DFT results

When TaNF in P21/c is calculated with r²SCAN, the density of states at the Fermi level is 0.341 per eV per atom.

We ran r²SCAN on tetragonal BaC2 and found that its total magnetic moment per atom is 0.0 μB per atom.

We ran a study of an altermagnet's splitting in HSE06 (with r2SCAN's k-mesh correction) on LiCa2FeN2 in P42/mcm and found that its mean AM spin splitting at the HSE06 level is 0.050 eV.

When NiS in Fm-3m is calculated with r2SCAN+rVV10, the volumetric mass density is 5.44 g/cc, the cohesive energy per atom is 4.46 eV per atom and the density of states at the Fermi level is 0.037 per eV per atom. As measured, NiS (millerite, R3m) has a density of 5.36 g/cm³ and a cohesive energy of 4.12 eV per atom.

When Cs2CdI2Cl4 in P4/mmm is calculated with r2SCAN+rVV10, the enthalpy of formation is -1.5 eV per atom.

We ran r²SCAN on Li2CdGe in R-3m and found that its volumetric mass density is 4.92 g/cc, its energy above the convex hull of competing phases is 43 meV per atom, its cohesive energy per atom is 2.31 eV per atom and its density of states at the Fermi level is 0.14 per eV per atom.

We ran r²SCAN on trigonal K2SiH6 and found that its mean atomic volume is 12 Å3/atom.

When ZnV2O6 in I4/mmm is calculated with PBEsol, harmonic, the lowest Γ-point optical phonon frequency (PBEsol, negative if imaginary) is -7 cm⁻¹, the PBEsol wavenumber of the highest mode at q = 0 with no LO-TO correction is 1030 cm⁻¹, the minimum phonon wavenumber over wave vectors that double the unit cell (DFT-PBEsol, negative when imaginary) is -10 cm⁻¹ and the upper edge of the PBEsol phonon spectrum is 1038 cm⁻¹. In the lab, ZnV2O6 (C2/m) shows a highest zone-centre phonon of 914 cm⁻¹ (powder, Raman).

We ran r²SCAN on MgNiPdIn in F-43m and found that its volumetric mass density is 8.12 g/cc, its cohesive energy per atom is 3.63 eV per atom and its density of states at the Fermi level is 0.47 per eV per atom.

When ZrAl4C4 in P-3m1 is calculated with r²SCAN, the total magnetic moment per atom is 0.0 μB per atom.

We ran r²SCAN on Na2NbPdAs2 in Pccm and found that its total magnetic moment per atom is 0.0 μB per atom.

We ran r²SCAN on La2BiAs in R-3m and found that its enthalpy of formation is -1.6 eV per atom.

When Ca2Hg2FeO5 in C2/m (double counting: following, kelvin: 600) is calculated with PBEsol+DMFT at 600 K, the smaller of the magnetic-ion shares of the valence and conduction band edge states in DMFT, taken as 0 when no gap exists or a wide band sets it is 0.0 %.

When Li11BiO4 in P1 is calculated with a learned potential, on a structure that the potential relaxed and DFT didn't, the mean atomic volume of the structure optimised with a machine-learned potential and not with DFT is 11.88 Å3/atom, the MLIP formation energy (MLIP-relaxed structure, no DFT relaxation) is -1.631 eV per atom and the MLP-predicted formation energy with respect to competing phases for a structure relaxed by the MLP only, without DFT is 94 meV per atom.

We ran r²SCAN on Mn2FeTaO6 in P1 and found that its volumetric mass density is 6.64 g/cc, its energy above the convex hull of competing phases is 24 meV per atom and its cohesive energy per atom is 5.91 eV per atom.

When ordered In0.5Ga0.5S in P-6m2 is calculated with rev-vdW-DF2, the volumetric mass density is 4.25 g/cc.

We ran r²SCAN on CoRuSb4 in C2/m and found that its enthalpy of formation is -0.2 eV per atom.

When AuPb3 in I-42m is calculated with r²SCAN, the calculated energy gap is 0.0 eV. In experiments on it, the band gap is 0 eV (a metal, no gap).

When Tl3SI in C2/m is calculated with rev-vdW-DF2, the total magnetic moment per atom is 0.0 μB per atom.

When LaVO3 in R-3c is calculated with GGA-PBEsol, the enthalpy of formation is -3.0 eV per atom.

We ran DD-RSH-CAM with spin-orbit coupling on chalcopyrite CuAlS2 and found that its calculated excess of the smallest direct bandgap over the fundamental bandgap at the DD-RSH-CAM level is 0.00 eV.

When LaCuBiSb in P4/nmm is calculated with r²SCAN, the bulk modulus B is 65 GPa.

When LiLu5Ti2O12 in P-1 is calculated with r2SCANh, the volumetric mass density is 8.49 g/cc and the energy above the convex hull of competing phases is 53 meV per atom.

We ran an independent-particle absorption spectrum (r2SCAN, shifted to HSE06's gap) on La3Cu3Sb4 in I-43d (gap: HSE06, wavelength: 589, thickness: 500) and found that its calculated absorption onset offset E_onset − Eg is 0.18 eV, its polarization-dependent absorption edge shift is 0.00 eV, its α(589 nm) is 59.42 per μm, its theoretical maximum solar cell efficiency for a film 500 nm thick is 14.6 %, its 589 nm refractive index is 4.61 and its refractive-index anisotropy at 589 nm is 0.000.

When Li4As2O7 in C2/m is calculated with GGA-PBE, the mean atomic volume is 13 Å3/atom.

We ran r2SCAN+rVV10 on K2Pd3Se4 in Fddd and found that its enthalpy of formation is -0.8 eV per atom.

We ran GGA-PBE on Sr2Pd2Al in Fdd2 and found that its total magnetic moment per atom is 0.0 μB per atom.

When Mn3O4F in C2/c is calculated with r2SCAN+U, the calculated minimum vertical gap between the valence and conduction bands is 1.41 eV.

We ran r2SCAN+rVV10 on K2CrBr4 in P-1 and found that its largest atomic magnetic moment is 3.55 Bohr magnetons, its net magnetization is 0.00 T and its FM stabilisation energy against the most favourable competing order is -3.2 meV per magnetic atom.

We ran r2SCAN+rVV10 on BaIn2GeS6 in P1 and found that its total magnetic moment per atom is 0.0 μB per atom.

When Na2PtHg in F-43m is calculated with r²SCAN, the total magnetic moment per atom is 0.0 μB per atom.

We ran GGA-PBE on EuIn2 in P6/mmm and found that its largest atomic magnetic moment is 6.92 Bohr magnetons, its net magnetization is 1.00 T, its unsigned degree of spin polarisation at EF is 27 % and its FM stabilisation energy against the most favourable competing order is 19 meV per magnetic atom.